At the HSE06 level, BaNi3 (space group R-3m, no. 166) shows a DOS within ~0.2 eV of EF of 0.557 states/eV per atom and a mean Fermi velocity ⟨vF⟩ of 4.572 10⁵ m/s.
At the PET-MAD-S 1.6 (machine-learned potential) level, MgScAu2 (space group P63/mmc) shows a bulk modulus K of 92 GPa.
At the AM05 level, TiRh2Sn (space group I4/mmm, no. 139) shows an E_form of -0.76 eV per atom.
At the PBEsol+DMFT level, ZrCo2Zn (space group Fm-3m) shows a highest long-lived on-site d-electron moment in the paramagnetic (PM) phase of 0.108 μ_B, a maximum short-time (τ = 0) d-shell moment of 1.396 μ_B and a mass enhancement factor of 1.333.
At the SCAN level, GaBAs2 (space group P3m1, no. 156) (+2.4% (0001) biaxial strain) shows an average volume per atom of 18.7 A^3/atom.
At the HSE06 level, NaAgIn2S2Te2 (space group C2, no. 5) shows a vt (polycrystal) of 1.623 km/s and a θD from elastic constants of 174.1 K.
According to PBEsol, LaZrCo2Si2 (space group P-3m1, no. 164) has an average volume per atom of 17.2 A^3/atom.
According to r²SCAN+rVV10, SnSc4S7 (space group P-3m1) has a hole effective mass (harmonic mean over directions) of 1.315 m_0.
At the optB86b-vdW level, ordered Ga0.5Al0.5BN2 (space group Amm2, no. 38) shows an average volume per atom of 8.3 A^3/atom.
According to evGW0@r²SCAN, ordered Cs0.5Rb0.5HCl2 (space group I422, no. 97) has a calculated E_gap of 8.56 eV.
At the LDA level, MgGa2GeN4 (space group Pmm2) shows an average volume per atom of 11.3 A^3/atom.
At the r2SCAN level, Sn2F3Br (space group Cmcm, no. 63) shows an E_form of -2.05 eV per atom.
At the PBEsol on HSE06 bands + spin-orbit coupling level, ordered YSc0.5In0.5N2 (space group P4mm, no. 99) (-1% (001) biaxial strain) (remark: doubtful) shows an isotropic average of the electron mobility at room temperature of 230.1 cm² V⁻¹ s⁻¹, a mean mobility of electrons parallel to the strained plane at room temperature of 344.6 cm² V⁻¹ s⁻¹, an electron mobility μ⊥ (perpendicular to the strained plane, T = 300 K) of 0.852 cm² V⁻¹ s⁻¹, a 300 K hole mobility μp, avg. over crystal directions of 111.5 cm² V⁻¹ s⁻¹, a mean in-plane hole mobility at room temperature (plane of strain) of 161.6 cm² V⁻¹ s⁻¹ and a μh,⊥ (⊥ to strained plane, T = 300 K) of 11.38 cm² V⁻¹ s⁻¹.
At the PBEsol level, V2Pd8NiRu (space group C2/m, no. 12) (under uniaxial strain of +1.6% in the [010] direction) shows an average volume per atom of 13.8 A^3/atom.
At the PBEsol level, Sr2SiO4 (space group P21/m) (remark: doubtful) shows a hole effective mass (harmonic mean over directions) of 3.101 m_0.
According to r2SCAN, ZnSnBi2 (space group I-42d, no. 122) (under uniaxial strain of +0.75% in the [001] direction) has an a-axis lattice constant of 6.487 Å, a c-axis lattice parameter of 13.22 Å, a crystal density of 7.187 g/cm³, a mean nearest-neighbour distance of 2.779 Å, a shortest Zn–neighbor distance in the first coordination shell of 2.728 Å and a longest Zn–neighbour distance in the first coordination sphere of 2.728 Å.
According to r2SCAN, NbSi3CGe3 (space group Pmm2) has a lowest optical-branch frequency at the BZ center (negative for an imaginary mode) of 52.89 cm⁻¹.
According to rVV10, TiMo3S4Te4 (space group P3m1, no. 156) (under uniaxial strain of +0.5% in the [11-20] direction) has a DOS within ~0.4 eV of EF of 0.400 states/eV per atom, a strain-induced change in total energy of 0.151 meV atom⁻¹ and a σ (uniaxial, tension positive) of 0.452 GPa.
According to GFN1-xTB (tight binding), ordered InP0.6As0.2Sb0.2 (space group Cm, no. 8) (+2.25% (001) biaxial strain) has an average volume per atom of 28.6 A^3/atom.
According to MACE-MPA-0 (machine-learned potential), VZnGa2 (space group P4/mmm, no. 123) has an E_form of -0.10 eV per atom.
At the LDA (VWN) level, 3R-NbSe2 (space group R3m) shows a DOS within ~0.2 eV of EF of 0.940 states/eV per atom and a mean Fermi velocity ⟨vF⟩ of 2.442 10⁵ m/s.
At the r²SCAN+D3(BJ) level, ordered SnS0.5Se0.5Te (space group P3m1, no. 156) shows an E_form of -0.27 eV per atom.
According to r2SCAN, TiMo2Si6 (space group C222) has an E_form of -0.47 eV per atom.
According to PET-OMat-S (machine-learned potential), cubic inverse perovskite Ca3GeO (under uniaxial strain of +1.5% in the [001] direction) has an average volume per atom of 21.5 A^3/atom. As measured, unstrained Ca3GeO (Pm-3m) has a volume of 21.14 Å³/atom (diffraction).